Benchmark for Li2MgPb (Fm-3m)

Lattice constant a. Measurements give 6.781 Å (Cu2MnAl type). Calculations give 6.824 Å with GGA-PBE, 6.739 Å with GGA-PBEsol and 6.756 Å with r2SCAN meta-GGA.

Volume. Experiment gives 19.49 Å³/atom (diffraction). Calculations give 19.13 Å³/atom with r2SCAN+rVV10, 20.84 Å³/atom with revPBE, 18.48 Å³/atom with DFT-LDA, 20.19 Å³/atom with MACE-MPA-0 (machine-learned potential), 19.13 Å³/atom with GGA-PBEsol, 19.56 Å³/atom with rev-vdW-DF2, 19.36 Å³/atom with r2SCAN meta-GGA, 19.1 Å³/atom with PET-OMAD-S (machine-learned potential), 19.35 Å³/atom with MS2, 19.54 Å³/atom with PET-OMat-S (machine-learned potential), 19.09 Å³/atom with SCAN, 19.35 Å³/atom with PET-MAD-S 1.6 (machine-learned potential) and 19.87 Å³/atom with GGA-PBE.